{"compound": "Cu3Pt5", "space_group": "Cmmm, orthorhombic", "method": "MACE-MPA-0 (machine-learned potential)", "volume [Å³ per atom]": 14.3}
{"compound": "Zn8SeTe7", "space_group": "Pmm2", "method": "GGA-PBEsol", "volume [Å³ per atom]": 27.0}
{"compound": "C6H6N4O2", "space_group": "P-1, triclinic", "system": "(001)-plane biaxial strain: -3%", "measured": "unstrained C6H6N4O2 (P-1): volume 9.31 Å³/atom (153 K, diffraction)", "method": "rVV10", "volume [Å³ per atom]": 8.9}
{"compound": "NiGe2", "space_group": "C2/m, monoclinic", "system": "-1.5% [100] uniaxial strain", "method": "r²SCAN", "volume [Å³ per atom]": 14.9}
{"compound": "Ni4BGe", "space_group": "P4/mmm", "method": "GGA-PBEsol", "volume [Å³ per atom]": 11.1}
{"compound": "Sn2InPd4Sb", "space_group": "Pmm2, orthorhombic", "method": "GGA-PBEsol", "volume [Å³ per atom]": 18.6}
{"compound": "VMo2Si3C6", "space_group": "P3m1", "method": "mBEEF", "volume [Å³ per atom]": 11.2}
{"compound": "Zn3As2", "space_group": "P-3m1, trigonal", "measured": "Zn3As2 (Pn-3m): volume 19.61 Å³/atom (diffraction)", "method": "LDA", "volume [Å³ per atom]": 17.2}
{"compound": "AlGa6PSb6", "space_group": "Imm2, orthorhombic", "method": "r²SCAN+rVV10", "volume [Å³ per atom]": 27.2}
{"compound": "NiY2Ge3", "space_group": "P6/mmm, hexagonal", "method": "r²SCAN", "volume [Å³ per atom]": 19.6}
{"compound": "TlSe-type In0.5Ga0.5Se", "space_group": "I4/mcm, tetragonal", "system": "at p = 0.5 GPa", "method": "LDA", "volume [Å³ per atom]": 23.3}
{"compound": "UH2O4", "space_group": "Cmce", "system": "+3% biaxial strain in the (100) plane", "measured": "unstrained UH2O4 (Pbca): volume 12.59 Å³/atom (diffraction)", "method": "r²SCAN", "volume [Å³ per atom]": 11.3}
{"compound": "Ta5Cr4", "space_group": "I4/mmm", "method": "r²SCAN", "volume [Å³ per atom]": 15.1}
{"compound": "Mo2PrSi2C", "space_group": "P4/mmm, tetragonal", "system": "(001)-plane biaxial strain: -1.5%", "measured": "unstrained Mo2PrSi2C (P4/mmm): volume 16.01 Å³/atom (295 K, diffraction)", "method": "MACE-MPA-0 (machine-learned potential)", "volume [Å³ per atom]": 16.1}
{"compound": "BAl3P3As", "space_group": "P3m1, trigonal", "method": "r²SCAN+D3(BJ)", "volume [Å³ per atom]": 18.8}
{"compound": "BiAlBr6", "space_group": "R-3", "measured": "BiAlBr6 (P-1): volume 33.22 Å³/atom (diffraction)", "method": "LDA", "volume [Å³ per atom]": 27.3}
{"compound": "SiC", "space_group": "P3m1, trigonal", "measured": "SiC (R3m): volume 10.33 Å³/atom (diffraction)", "method": "r²SCAN-L", "volume [Å³ per atom]": 10.3}
{"compound": "C18Br2F10N2S2", "space_group": "P21/c, monoclinic", "system": "at p = 2 GPa", "measured": "C18Br2F10N2S2 (P21/c) at ambient pressure: volume 14.10 Å³/atom (110 K, diffraction)", "method": "HSE06+D3", "volume [Å³ per atom]": 12.9}
{"compound": "paramontroseite VO2", "system": "+1% [001] uniaxial strain", "measured": "unstrained VO2 (Pnma): volume 11.21 Å³/atom (diffraction)", "method": "r²SCAN", "volume [Å³ per atom]": 10.6}
{"compound": "V2TaC2", "space_group": "P63/mmc, hexagonal", "method": "GGA-PBEsol", "volume [Å³ per atom]": 11.4}
{"compound": "Mg2PdAl", "space_group": "P63/mmc", "method": "EAM (force field)", "volume [Å³ per atom]": 20.1}
{"compound": "PbTe", "space_group": "P63mc, hexagonal", "measured": "PbTe (Fm-3m): volume 33.60 Å³/atom (diffraction)", "method": "GFN1-xTB (tight binding)", "remark": "doubtful: it relaxed to a cell whose proportions differ from the given one's by over 8%", "volume [Å³ per atom]": 32.5}
{"compound": "AlCo4U", "space_group": "F-43m, cubic", "method": "GGA-PBEsol", "volume [Å³ per atom]": 12.6}
{"compound": "GaYCl6", "space_group": "R-3, rhombohedral", "method": "HSE", "volume [Å³ per atom]": 24.9}
{"compound": "GeBr3", "space_group": "R-3, rhombohedral", "method": "MACE-MPA-0+D3(BJ) (machine-learned potential)", "volume [Å³ per atom]": 36.4}
{"compound": "MoSrSe4", "space_group": "I41/amd, tetragonal", "method": "LAK", "volume [Å³ per atom]": 34.1}
{"compound": "Zn4Hg3CdSe8", "space_group": "P3m1, trigonal", "system": "(10-10)-plane biaxial strain: -0.8%", "method": "Stillinger-Weber (force field)", "volume [Å³ per atom]": 25.0}
{"compound": "Sn2Si4C5Ge", "space_group": "Pmm2, orthorhombic", "system": "at p = 10 GPa", "method": "GGA-PBEsol", "volume [Å³ per atom]": 12.5}
{"compound": "Cu2SrGeSb2", "space_group": "P-3m1, trigonal", "method": "r²SCAN+SOC", "volume [Å³ per atom]": 22.7}
{"compound": "BiZnV", "space_group": "I4/mmm, tetragonal", "method": "r²SCAN-L", "volume [Å³ per atom]": 19.4}
{"compound": "K2NiF4-type SnBa2O4", "measured": "volume 16.17 Å³/atom (diffraction)", "method": "r²SCAN", "volume [Å³ per atom]": 16.4}
{"compound": "PbSn3", "space_group": "I-42d, tetragonal", "method": "MACE-MPA-0 (machine-learned potential)", "volume [Å³ per atom]": 29.8}